Simulation summary

InP by PBE0 → theoretical electronic band gap 2.01 eV; vs observed: band gap = 1.3 eV (p-type)
HfCo2NiSi4 (#6) by SevenNet-0 (machine-learned potential) → cell volume per atom 13.3 Å3/atom
β-quartz SiO2, ε_biax = +1% in the (0001) plane by Tersoff (force field) → cell volume per atom 14.4 Å3/atom; vs observed: unstrained SiO2 (P6222): volume = 13.23 Å³/atom (diffraction)
double perovskite Ba2ScNbO6 (Fm-3m), -1.6% biaxial strain in the (001) plane by HSE06 → theoretical direct band gap 4.227 eV
Al6P5As (#156) by GFN1-xTB (tight binding) → VRH shear modulus G 35.52 GPa, aggregate Young's modulus Y (VRH) 91.08 GPa, elastic constant C11 124.0 GPa, elastic constant C12 45.90 GPa, elastic constant C13 38.66 GPa, elastic constant C33 132.3 GPa
half-Heusler LiInGe by LDA → formation energy per atom -0.29 eV atom⁻¹
Ba2RuNbO6 (#123), ε_biax = +2% in the (001) plane by r2SCAN → electronic density of states near the Fermi level (within about 0.2 eV) 0.230 states/eV per atom, near-E_F spin polarization -68.81 %, largest local magnetic moment (spin contribution) 1.027 μ_B
Al3NPAs (#156), [0001] axis strained uniaxially by -1.2% by PBEsol → theoretical electronic band gap 0.00 eV
W2TiMoO8 (#8) by MACE-MPA-0 (machine-learned potential) (remark: doubtful: it relaxed to a cell whose proportions differ from the given one's by over 8%) → lowest zone-center optical phonon frequency (negative if imaginary) -79.11 cm-1
WMoS2Se2, sheet by PBE (remark: without LO-TO splitting) → highest phonon wavenumber at q = 0 (without LO–TO splitting) 401 cm-1
Zr3Se2Te4 (#156) by PBE+D3(BJ) → electronic density of states near the Fermi level (within about 0.2 eV) 0.287 states/eV per atom
ScTiO3 (#167) by MACE-MPA-0 (machine-learned potential) → cell volume per atom 10.9 Å3/atom
Ga2AlSb3 (#44), under uniaxial strain of +3% in the [100] direction, other dimensions fixed by MACE-MPA-0 (machine-learned potential) → lowest zone-center optical phonon frequency (negative if imaginary) 62.65 cm-1
MgCdZn2O4 (#38), ε_biax = +2.4% in the (001) plane by PBEsol+D3 → conduction-band effective mass 0.18 m_e
Ni3S4 (Fd-3m) by PET-OMAD-S (machine-learned potential) → cell volume per atom 14.3 Å3/atom; vs observed: volume = 16.05 Å³/atom (diffraction)
La3Sn (#221) by PBE (remark: without LO-TO splitting) → highest phonon wavenumber at q = 0 (without LO–TO splitting) 103 cm-1
Pb2SSe (P4/mmm), +1.2% biaxial strain in the (001) plane by PBE → E_strained − E_unstrained 3.075 meV per atom, half-trace of the in-plane stress tensor (compression negative) 1.429 GPa
KLuIrO4 (#107) by PBE (remark: doubtful: it includes the strain energy of another functional's geometry) → formation energy per atom -1.64 eV atom⁻¹
Ge3Si3N8 (Pm), -2% biaxial strain in the (001) plane by PBE → cell volume per atom 11.5 Å3/atom
Ag2In2Si (Cm) by PET-MAD-S 1.6 (machine-learned potential) → cell volume per atom 19.9 Å3/atom
Li3As (#194), lattice fixed to that of Li3P by mBJ+SOC → theoretical direct band gap 2.711 eV
FeCoPtNi (#47) by PET-OMat-S (machine-learned potential) → cell volume per atom 12.4 Å3/atom
CsKHCl (#99), [001] axis strained uniaxially by +2.4% by LDA (remark: doubtful) → hole effective mass (harmonic mean over directions) 1.093 m_e
NbMo5 (#65), ε_biax = -1% in the (001) plane by PET-MAD-S 1.6 (machine-learned potential) → E_strained − E_unstrained 3.396 meV per atom, half-trace of the in-plane stress tensor (compression negative) -3.392 GPa
Cd2Hg3ZnTe6 (P3m1), P3m1 order with 30% unlike pairs by PET-OMAD-S (machine-learned potential) → cell volume per atom 33.4 Å3/atom
Sc2GaAlO6 (#187) by MACE-MPA-0 (machine-learned potential) → cell volume per atom 11.0 Å3/atom
TiVO4 (#7) by WC → theoretical electronic band gap 0.00 eV
ordered Sb2S1.5Te1.5 (#71), external pressure of 2 GPa by PBEsol → theoretical electronic band gap 0.00 eV
ferroelectric orthorhombic HfO2 by PBEsol → cell volume per atom 10.9 Å3/atom; vs observed: HfO2 (P21/c): volume = 11.53 Å³/atom (diffraction)
CaZnO2 (C2/m) by LDA → theoretical direct band gap 3.066 eV
NaCl by r2SCAN → theoretical electronic band gap 6.04 eV; vs observed: band gap = 9.0 eV (approximate value)
CoZnOSe (P3m1), on the lattice of CoZnOS by PBE+U → electronic density of states near the Fermi level (within about 0.2 eV) 0.198 states/eV per atom, average Fermi velocity 2.127 10⁵ m/s, near-E_F spin polarization -52.35 %, largest local magnetic moment (spin contribution) 2.539 μ_B